{"formula": "orthorhombic NaB15", "sg": "No. 74", "case": "geometry: r2SCAN", "xc": "HSE06 hybrid DFT", "calculated minimum direct band gap [eV]": 0.46}
{"formula": "iseite (Mn2Mo3O8)", "xc": "B3LYP", "unit cell dimension a [angstrom]": 5.830, "lattice parameter c [angstrom]": 10.371, "measured": "a = 5.801, c = 10.273 Å (298 K, X-ray powder diffraction)"}
{"formula": "cubic AlN", "sg": "No. 216", "xc": "r2SCANh", "top Γ-point phonon frequency ν_max with the long-range dipole-dipole (LO-TO) correction [1/cm]": 924, "long-wavelength LO phonon frequency ω_LO [1/cm]": 924, "measured": "zone-centre LO phonon = 902 cm⁻¹ (zincblende)"}
{"formula": "spinel CoCr2O4", "sg": "No. 227", "xc": "r2SCAN+D3", "remark": "D3 may have made this false", "volume per atom [Å³/atom]": 10.2, "measured": "volume = 10.34 Å³/atom (diffraction)"}